crystal & space group & system & functional & theoretical band-gap energy [eV] & experimental value \\
\hline
Ba6Pd2Zn & P-31m & (11-20) surface, 3.9 Å film & HISS & 0.00 & - \\
CGe$_2$ & No. 141 & - & r2SCAN+rVV10 & 0.00 & - \\
indium manganese gallium fluoride (InMnGaF$_6$) & No. 149 & (11$\bar{2}$0) surface, 8.1 Å film & r2SCAN+rVV10 & 3.20 & - \\
Td-tungsten telluride & - & - & HSE06+D3(BJ) & 0.00 & WTe2 (1T' monolayer, Pmn21): band gap = 0.06 eV (monolayer, film, doped, ARPES) \\
SrSn2Te3 & C2/m & (010) surface, 20.5 Å film & DFT-PBEsol & 0.15 & - \\
S$_4$SnTe & No. 10 & ultrathin sheet, 1 layer & HSE06+D3 & 1.40 & - \\
sodium gallium iodide (Na$_3$GaI$_4$) & No. 139 & (100) surface, 6.4 Å film & DFT-HSE06 & 3.55 & - \\
rubidium potassium nitride (RbKN$_6$) & No. 97 & - & DFT (LDA) & 3.94 & - \\
Ni$_2$S$_3$Se & No. 164 & ultrathin sheet, 2 layers & HSE06+D3(BJ) & 0.00 & - \\
CI$_2$Y$_2$ & No. 166 & - & HSE06+D3(BJ) & 1.19 & - \\
As$_3$Ga$_5$P$_2$ & No. 44 & - & r2SCAN0 & 2.71 & GaAs0.6P0.4 (alloy, F-43m): band gap = 1.91 eV (300 K) \\
Se$_2$Te$_2$TiZr & No. 10 & ultrathin sheet, 3 layers & rVV10 & 0.00 & - \\
TaPd5Al4 & P4/mmm & - & optPBE-vdW & 0.00 & - \\
Ag2HgGeTe3S & P1 & - & PBE0 & 1.46 & - \\
La2OS2 & - & (010) film, about 8 Å thick (on the ordered crystal's own axes), with Te for the outermost S & HISS & 1.56 & - \\
Al$_2$CNTa$_4$ (11$\bar{2}$0) surface & No. 164 & 4.5 Å film & DFT-HSE06 & 0.00 & - \\